| Formula | Space group | Case | experiment | Functional | Remark | Result |
|---|---|---|---|---|---|---|
| monoclinic ordered Zr0.75Ti0.25PtSi | Pm | biaxially strained by +2% in the (001) plane, cell otherwise fixed | - | r²SCAN | doubtful: the average over energy may be far from the value at the Fermi level itself, and can even change the other way | density of electronic states g(E) within roughly 0.4 eV on either side of the Fermi level 0.316 states/eV per atom |
| α-cristobalite O2Si | P4_12_12 | - | O2Si (phase not stated): band gap 9.0 eV (indirect) | PW91 | - | computed band gap E_g 5.6 eV |
| monoclinic ordered Si0.5Ge2.5Sb4 | Pm | - | - | r²SCAN+rVV10 | doubtful: it includes the strain energy of another functional's geometry | ΔH_f 0.3 eV per atom |
| rhombohedral AlLaO6ScY | R3 | - | - | rSCAN | doubtful | hole effective mass m_h* harmonically averaged over directions 1.980 m0 |
| HfZrO4 | I41/a | +0.8% uniaxial strain along [001] | - | GGA-PBE | - | electron band mass 0.88 m0 |
| Nb3CrN4 | Imm2 | at 3 GPa | - | GGA-PBEsol | - | volume per atom 10 Å3/atom |
| monoclinic ordered MgGe0.5Si0.5N2 | Pc | +3.6% uniaxial strain parallel to [100] | - | GGA-PBEsol | doubtful | energy relative to the unstrained structure 11.63 meV atom⁻¹ |
| antiperovskite CFe3Ga | - | magnetic moments reversed on every other (111) plane | - | GGA-PBEsol | - | density of electronic states g(E) within roughly 0.4 eV on either side of the Fermi level 1.056 states/eV per atom; max. atomic spin moment m_s 1.112 μ_B; ΔE relative to the FM-initialized calculation 32.42 meV per Fe atom |
| trigonal Se8VW3 | P3m1 | - | - | PBE+D3(BJ) | - | ΔH_f -0.6 eV per atom |
| hexagonal ordered W0.5Mo0.5Se2 | P-6m2 | using the WMoS4 cell parameters | unstrained W0.5Mo0.5Se2 (alloy, P63/mmc): smallest direct gap 1.56 eV (optical absorption at room temperature) | rev-vdW-DF2 | - | computed minimum vertical band gap 1.293 eV |
| tetragonal O6Pb2SnTi | P4/mmm | - | - | PBE0 | - | computed minimum vertical band gap 4.142 eV |
| hexagonal Ge3Ti2V3 | P6_3/mcm | - | - | PET-OMat-S (machine-learned potential) | - | volume per atom 15 Å3/atom |